Formula  Space group  System  Theory  Remark  Result  lab value
Bi2Te3  R3m  -  HISS  -  computed minimum direct band gap 0.848 eV; hole eff. mass (directional harmonic avg.) 0.216 mₑ  Bi2Te3 (R-3m): smallest direct gap = 0.18 eV, hole mass = 0.21 m_e (300 K)
(11-20) Al4NP3 surface  R3m  9.2 Å thick layer  HSE  -  computed minimum direct band gap 2.133 eV  -
La2S3  C2/m  -  HSE  -  computed minimum direct band gap 2.992 eV  La2S3 (γ, Th3P4-defect structure, I-43d): optical gap = 2.9 eV
ordered In0.8Ga0.2As0.8Sb0.2  I-4m2  -  HSE  -  computed minimum direct band gap 0.201 eV  -
PbS2  Pnnm  -  mTASK  -  computed minimum direct band gap 2.060 eV  -
Te2As2S  R-3m  sheet, 3 layers thick  MS-PBEl  -  computed minimum direct band gap 0.943 eV  -
BiSeBr  P3m1  sheet, 2 layers thick  HLE17  -  computed minimum direct band gap 1.812 eV  BiSeBr (Pnma): smallest direct gap = 1.54 eV (film, room-temperature photoluminescence peak)
ordered WS1.5Se0.5  Pc  sheet, 2 layers thick  GGA-PBEsol  -  computed minimum direct band gap 1.451 eV  -
(100) YAuO surface  P4/nmm  9.5 Å thick layer  GGA-PBEsol  doubtful: the gap is so narrow that the bands may be crossed or inverted  computed minimum direct band gap 0.104 eV  -
CsHgInCl6  P312  -  HISS  -  computed minimum direct band gap 4.805 eV  -
(010) Li2TlCl3 surface  Immm  10.2 Å thick layer  HISS  -  computed minimum direct band gap 5.461 eV  -
(010) Ba7Sb4O surface  C2/m  8.5 Å thick layer  r²SCAN  -  computed minimum direct band gap 0.787 eV  -
(110) ordered Ba0.25Ca0.75Se surface  P4/mmm  12.2 Å thick layer  HSE  -  computed minimum direct band gap 2.931 eV  -
(100) ZrS2 surface  P21/m  14.4 Å thick layer  GGA-PBEsol  -  computed minimum direct band gap 0.989 eV  -
HgGa4As4S  R3m  -  HSE  -  computed minimum direct band gap 1.149 eV  -
BaMg3  P63/mmc  (0001) surface, 5.4 Å film  HSE  doubtful  computed minimum direct band gap 0.317 eV  -